Simulation summary

[r²SCAN] CuAu-ordered InGaP2 (space group P-4m2), -0.5% uniaxial strain along [001]: unit cell dimension a = 4.008 angstrom, lattice constant c = 5.685 angstrom, crystal density = 4.482 g/cm^3, mean nearest-neighbor separation = 2.424 angstrom, shortest center-to-vertex distance in the Ga coordination polyhedron = 2.389 angstrom, longest Ga bond length in the first coordination shell = 2.389 angstrom
[r²SCAN+D3(BJ)] 2H-TaSe₂, +0.8% strain applied along the [11̄00] axis: unit cell dimension a = 3.466 angstrom, lattice constant c = 12.96 angstrom, crystal density = 8.389 g/cm^3, mean nearest-neighbor separation = 2.591 angstrom, shortest center-to-vertex distance in the Se coordination polyhedron = 2.591 angstrom, longest Se bond length in the first coordination shell = 2.599 angstrom [measured: unstrained TaSe2 (2H, P63/mmc): density = 8.66 g/cm³; unstrained TaSe2 (P63/mmc): a = 3.43, c = 12.71 Å (powder X-ray diffraction)]
[HSE06] tetragonal RaAuSeF (space group #129), (110) in-plane biaxial strain of -1.5%: unit cell dimension a = 4.481 angstrom, lattice constant c = 9.288 angstrom, crystal density = 9.283 g/cm^3, mean nearest-neighbor separation = 2.742 angstrom, shortest center-to-vertex distance in the Ra coordination polyhedron = 2.726 angstrom, longest Ra bond length in the first coordination shell = 2.726 angstrom
[r²SCAN] trigonal Sc₂O₂Se (space group #164): unit cell dimension a = 3.580 angstrom, lattice constant c = 6.451 angstrom, crystal density = 4.660 g/cm^3, mean nearest-neighbor separation = 2.264 angstrom
[r²SCAN] orthorhombic AgInSn (space group #38): unit cell dimension a = 3.056 angstrom, unit-cell parameter b = 3.485 angstrom, lattice constant c = 12.99 angstrom, crystal density = 8.192 g/cm^3, mean nearest-neighbor separation = 3.010 angstrom
[r²SCAN] tetragonal CrCoPd₂ (space group #123) (remark: doubtful): unit cell dimension a = 3.955 angstrom, lattice constant c = 3.593 angstrom, average distance from the Pd site to its 12 nearest neighbors = 2.713 angstrom
[r²SCAN+D3(BJ)] HfZr2S2Se2Te2 (space group Cm): unit cell dimension a = 14.92 angstrom, unit-cell parameter b = 3.778 angstrom, lattice constant c = 8.976 angstrom, crystal density = 5.743 g/cm^3, mean nearest-neighbor separation = 2.654 angstrom, β angle of the conventional unit cell = 106.6 °
[HSE06] tetragonal Li₂MgSnSe₄ (space group #82): unit cell dimension a = 5.981 angstrom, lattice constant c = 11.56 angstrom, crystal density = 3.797 g/cm^3, mean nearest-neighbor separation = 2.549 angstrom [measured: Li2MgSnSe4 (orthorhombic): density = 3.867 g/cm³ (calculated from X-ray cell)]
[r²SCAN] Li7O2Cl3 (space group I4/mmm), at 1.5 GPa: unit cell dimension a = 3.790 angstrom, lattice constant c = 20.22 angstrom, crystal density = 2.136 g/cm^3, mean nearest-neighbor separation = 2.054 angstrom, shortest center-to-vertex distance in the O coordination polyhedron = 1.881 angstrom, longest O bond length in the first coordination shell = 1.916 angstrom
[PBEsol] monoclinic MgV₂O₆ (space group #12): unit cell dimension a = 9.892 angstrom, unit-cell parameter b = 3.463 angstrom, lattice constant c = 6.994 angstrom, crystal density = 3.111 g/cm^3, mean nearest-neighbor separation = 1.734 angstrom, β angle of the conventional unit cell = 98.12 ° [measured: a = 9.279, b = 3.502, c = 6.731 Å (powder, X-ray diffraction, on the paper's own axes)]
[r²SCAN] orthorhombic MgYScPt₂ (space group #22): unit cell dimension a = 5.827 angstrom, unit-cell parameter b = 5.834 angstrom, lattice constant c = 12.20 angstrom, crystal density = 8.780 g/cm^3, mean nearest-neighbor separation = 2.780 angstrom, mean nearest-neighbour (NN) distance of yttrium for a coordination number of 8 = 3.205 angstrom
[r²SCAN] Ca3AuIn2 (space group P4/mmm): unit cell dimension a = 3.751 angstrom, lattice constant c = 11.34 angstrom, crystal density = 5.692 g/cm^3, mean nearest-neighbor separation = 3.219 angstrom, mean nearest-neighbour (NN) distance of gold for a coordination number of 8 = 3.160 angstrom
[r²SCAN] tetragonal HfCuSi₂ (space group #129), (001) in-plane biaxial strain of +1.2%: unit cell dimension a = 3.707 angstrom, lattice constant c = 8.867 angstrom, crystal density = 8.129 g/cm^3, mean nearest-neighbor separation = 2.540 angstrom, shortest center-to-vertex distance in the Hf coordination polyhedron = 2.749 angstrom, longest Hf bond length in the first coordination shell = 2.989 angstrom [measured: unstrained HfCuSi2 (AsCuSiZr type, P4/nmm): a = 3.732, c = 8.99 Å (X-ray diffraction)]
[r²SCAN+rVV10] orthorhombic BN (space group #42), (010) in-plane biaxial strain of +1%: unit cell dimension a = 2.529 angstrom, unit-cell parameter b = 6.540 angstrom, lattice constant c = 4.373 angstrom, crystal density = 2.279 g/cm^3, mean nearest-neighbor separation = 1.459 angstrom, shortest center-to-vertex distance in the B coordination polyhedron = 1.459 angstrom [measured: unstrained BN (phase not stated): density = 2.27 g/cm³ (theoretical density)]
[r²SCAN] tetragonal IrIn₆ (space group #123), (001) in-plane biaxial strain of -1%: unit cell dimension a = 4.543 angstrom, lattice constant c = 8.113 angstrom, crystal density = 8.738 g/cm^3, mean nearest-neighbor separation = 2.887 angstrom, shortest center-to-vertex distance in the In coordination polyhedron = 2.756 angstrom, longest In bond length in the first coordination shell = 3.374 angstrom
[r²SCAN] half-Heusler ScPdSb: unit cell dimension a = 6.348 angstrom, crystal density = 7.092 g/cm^3, mean nearest-neighbor separation = 2.749 angstrom
[r²SCAN+rVV10] hexagonal SnZnSe₂ (space group #186): unit cell dimension a = 3.978 angstrom, lattice constant c = 15.39 angstrom, crystal density = 5.385 g/cm^3, mean nearest-neighbor separation = 2.542 angstrom
[r²SCAN] InAs (space group Cmc21): unit cell dimension a = 4.314 angstrom, unit-cell parameter b = 7.461 angstrom, lattice constant c = 7.083 angstrom, crystal density = 5.528 g/cm^3, mean nearest-neighbor separation = 2.643 angstrom, mean nearest-neighbour (NN) distance of arsenic for a coordination number of 4 = 2.645 angstrom [measured: InAs (cubic, F-43m): density = 5.667 g/cm³ (300 K)]
[r²SCAN] tetragonal LiBa₄CuC₂O₁₀ (space group #121): unit cell dimension a = 5.761 angstrom, lattice constant c = 15.26 angstrom, crystal density = 5.273 g/cm^3, mean nearest-neighbor separation = 1.807 angstrom
[r²SCAN] In4NP2Sb (space group P3m1): unit cell dimension a = 4.110 angstrom, lattice constant c = 13.73 angstrom, crystal density = 5.432 g/cm^3, mean nearest-neighbor separation = 2.444 angstrom
[r²SCAN] ZrTiSn (space group P4/nmm): unit cell dimension a = 4.027 angstrom, lattice constant c = 7.754 angstrom, crystal density = 6.808 g/cm^3, mean nearest-neighbor separation = 2.881 angstrom
[r²SCAN] Sn3Ge2Si3 (space group P3m1), at 1 GPa: unit cell dimension a = 4.124 angstrom, lattice constant c = 13.88 angstrom, crystal density = 4.758 g/cm^3, mean nearest-neighbor separation = 2.499 angstrom, shortest center-to-vertex distance in the Ge coordination polyhedron = 2.416 angstrom, longest Ge bond length in the first coordination shell = 2.656 angstrom
[r²SCAN] tetragonal MgCu₄P₂ (space group #136): unit cell dimension a = 7.117 angstrom, lattice constant c = 3.743 angstrom, crystal density = 5.963 g/cm^3, mean nearest-neighbor separation = 2.344 angstrom
[r²SCAN+D3(BJ)] Mo2S2SeTe (space group Cm), +2% biaxial strain in the (100) plane: unit cell dimension a = 12.90 angstrom, unit-cell parameter b = 3.358 angstrom, lattice constant c = 5.805 angstrom, crystal density = 6.173 g/cm^3, mean nearest-neighbor separation = 2.493 angstrom, shortest center-to-vertex distance in the S coordination polyhedron = 2.425 angstrom